{"compound": "Pd3P", "space_group": "Pnma", "method": "rev-vdW-DF2", "atomic volume [Å^3/atom]": 14.7, "experiment": "volume 14.35 Å³/atom (diffraction)"}
{"compound": "tetragonal V5Si3", "method": "rev-vdW-DF2", "atomic volume [Å^3/atom]": 12.9, "experiment": "volume 13.21 Å³/atom (diffraction)"}
{"compound": "Co23B6", "space_group": "No. 225", "method": "rev-vdW-DF2", "remark": "a lower electronic state may exist", "atomic volume [Å^3/atom]": 9.6, "experiment": "volume 9.87 Å³/atom (diffraction)"}
{"compound": "NiF3", "space_group": "No. 148", "method": "rev-vdW-DF2", "remark": "open d shells are described poorly without a U", "atomic volume [Å^3/atom]": 10.8}
{"compound": "MoF3", "space_group": "No. 167", "method": "rev-vdW-DF2", "remark": "has imaginary modes; open d shells are described poorly without a U", "atomic volume [Å^3/atom]": 14.1, "experiment": "volume 14.10 Å³/atom (diffraction)"}
{"compound": "hcp Co", "space_group": "No. 194", "method": "rev-vdW-DF2", "atomic volume [Å^3/atom]": 10.7, "experiment": "volume 11.08 Å³/atom (diffraction)"}
{"compound": "MoOF4", "space_group": "No. 14", "method": "rev-vdW-DF2", "remark": "has imaginary modes", "atomic volume [Å^3/atom]": 15.3, "experiment": "volume 15.25 Å³/atom (diffraction)"}
{"compound": "AlCl3", "space_group": "No. 12", "method": "rev-vdW-DF2", "atomic volume [Å^3/atom]": 22.4, "experiment": "volume 22.09 Å³/atom (diffraction)"}
{"compound": "Ni2Si", "space_group": "No. 62", "method": "rev-vdW-DF2", "atomic volume [Å^3/atom]": 10.9, "experiment": "volume 10.92 Å³/atom (diffraction)"}
{"compound": "NbZn16", "space_group": "No. 63", "method": "rev-vdW-DF2", "atomic volume [Å^3/atom]": 14.9}
{"compound": "Cu3Au-type Pt3Zn", "method": "rev-vdW-DF2", "atomic volume [Å^3/atom]": 15.0, "experiment": "volume 14.75 Å³/atom (diffraction)"}
{"compound": "Ru4Si3", "space_group": "No. 62", "method": "rev-vdW-DF2", "atomic volume [Å^3/atom]": 12.9}
{"compound": "Pd5Al", "space_group": "No. 62", "method": "rev-vdW-DF2", "atomic volume [Å^3/atom]": 14.7}
{"compound": "Nb3P", "space_group": "No. 86", "method": "rev-vdW-DF2", "atomic volume [Å^3/atom]": 16.3}
{"compound": "Hf7P4", "space_group": "No. 12", "method": "rev-vdW-DF2", "atomic volume [Å^3/atom]": 17.8}
{"compound": "NiAs-type VP", "method": "rev-vdW-DF2", "atomic volume [Å^3/atom]": 13.3, "experiment": "volume 13.62 Å³/atom (diffraction)"}